r2SCAN predicts that NiSi (Pmmn) (at 12 GPa) has a density of states within about 0.2 eV of the Fermi level of 0.231 states/eV per atom and a mean Fermi velocity of 6.055 10⁵ m/s.

LDA gives Cs₂Sn₂Cl₃Br₃ (No. 8) (on the lattice of Cs2Ge2Cl3Br3) a calculated band gap of 0.00 eV. Experimentally, unstrained CsSnCl1.5Br1.5 (alloy, Pm-3m) has a band gap of 2.26 eV (diffuse reflectance).

r2SCAN gives InVO₄ (No. 88) (on the lattice of YVO4) a calculated smallest direct gap of 2.040 eV.

PBEsol predicts that ordered In₀.₇₅Ga₀.₂₅N (No. 156) (-1% biaxial strain in the (0001) plane) has a volume of 14.3 Å³/atom.

HSE06 predicts that TiSi₃O₈ (No. 164) (P3m1 order with 20% unlike pairs) has a calculated band gap of 4.81 eV.

SCAN predicts that Mo3CrCN3 (Pm) (at 6 GPa) has a calculated band gap of 0.00 eV.

PBEsol predicts that pyrochlore Sc₂Ge₂O₇ (+0.8% biaxial strain in the (111) plane) has a calculated band gap of 3.72 eV.

PBE gives V₂CN (No. 123) (-0.8% biaxial strain in the (110) plane) a volume of 8.7 Å³/atom.

GFN1-xTB (tight binding) predicts that a nanosheet of W₃Se₅Te has a calculated smallest direct gap of 2.027 eV.

GW (G₀W₀@PBEsol) gives ordered Ti₀.₅Zr₀.₅O₂ (No. 115) (at 3 GPa) a calculated smallest direct gap of 4.098 eV. Experiment gives Ti0.5Zr0.5O2 (alloy, Pbcn) at ambient pressure a band gap of 3.65 eV (diffuse reflectance at room temperature).

PBE gives a sheet of Sn2NBr (+1.6% uniaxial strain in its plane, at right angles to a shortest lattice vector) a calculated smallest direct gap of 0.781 eV.

PBE predicts that fluorite-type NiSi₂ has an elastic constant C44 of 66.59 GPa.

PBE+D3(BJ) predicts that AlBAs2 (P-6m2) (remark: doubtful) has a shear modulus (Hill average) of 21.54 GPa, a Young's modulus (Hill average) of 55.57 GPa, an elastic constant C11 of 194.2 GPa, an elastic constant C12 of 114.7 GPa, an elastic constant C13 of 7.77 GPa and an elastic constant C33 of 14.79 GPa.

GFN1-xTB (tight binding) predicts that Ge2SiC (P3m1) has a density of states within about 0.2 eV of the Fermi level of 0.455 states/eV per atom and a mean Fermi velocity of 5.206 10⁵ m/s.

PBEsol predicts that a sheet of AsSbSeTe2 has a lowest optical phonon at the zone centre (negative if imaginary) of 51.15 cm⁻¹.

PBEsol+D3(BJ) predicts that 2H-AlN (-0.8% biaxial strain in the (0001) plane) has a lowest optical phonon at the zone centre (negative if imaginary) of 230.6 cm⁻¹.

PBEsol gives Li2W2O7 (P-1) (+1% biaxial strain in the (001) plane) a mean electron effective mass of 3.34 m_e.

PBE+D3(BJ) gives Sb₂Te₃ (No. 166) (+0.75% uniaxial strain along [11-20]) a calculated band gap of 0.00 eV. As measured, unstrained Sb2Te3 (R-3m) has a band gap of 0.3 eV (300 K).

LDA gives RuFe₃Si₄ (No. 146) a volume of 11.1 Å³/atom.

SevenNet-l3i5 (machine-learned potential) predicts that ScGaAl₂O₆ (No. 155) (R32 order with 75% unlike pairs) has a volume of 9.9 Å³/atom.

PBE0 gives stishovite (SiO₂) a calculated band gap of 8.35 eV. Experiment gives it an optical gap of 8.75 eV (single crystal, 290 K, optical absorption threshold).

LDA gives TiV₃O₈ (No. 8) (-3.6% biaxial strain in the (001) plane) a calculated band gap of 0.00 eV.

PBEsol predicts that Ba₈P₄OH₂ (No. 139) has a density of 4.811 g/cm³, a mean distance to the nearest neighbour of 2.758 Å, a lattice constant a of 4.966 Å, a lattice constant c of 34.72 Å and a mean distance from the P site to its first shell of neighbours of 3.532 Å.

PET-OMat-S (machine-learned potential) predicts that Mg₆As₃Bi (No. 166) has a shear modulus (Hill average) of 18.20 GPa, a Young's modulus (Hill average) of 47.75 GPa, an elastic constant C11 of 77.25 GPa, an elastic constant C12 of 29.02 GPa, an elastic constant C13 of 33.88 GPa and an elastic constant C33 of 44.75 GPa.

rVV10 predicts that Ga₂AlBN₄ (No. 25) has a volume of 12.9 Å³/atom.

LDA predicts that ordered Mg₀.₈Zn₀.₂O (No. 71) has a formation energy of -2.78 eV/atom.

PW91 predicts that IrNi₂Au (No. 47) (at 4.5 GPa) (remark: doubtful) has a net magnetic moment of 0.18 μB/atom.

LDA predicts that W₂MoTe₆ (No. 156) has a calculated band gap of 0.85 eV.

PBE gives BaAu₃Ga₄ (No. 123) a density of 9.359 g/cm³, a mean distance to the nearest neighbour of 2.787 Å, a lattice constant a of 4.565 Å, a lattice constant c of 8.576 Å and a mean distance from the Au site to its first shell of neighbours of 2.711 Å.

PET-MAD-S 1.6 (machine-learned potential) gives SrCa₂F₆ (No. 139) (-1% biaxial strain in the (001) plane) an energy relative to the unstrained cell of 1.472 meV/atom and a mean in-plane stress, positive in tension of -1.635 GPa.

PBEsol+SOC gives HfMoN₂ (No. 164) (remark: doubtful) a density of states within about 0.2 eV of the Fermi level of 0.262 states/eV per atom.

HSE06@PBE predicts that Sn₂GeSiO₈ (No. 35) (-1% biaxial strain in the (001) plane) has a calculated band gap of 3.03 eV.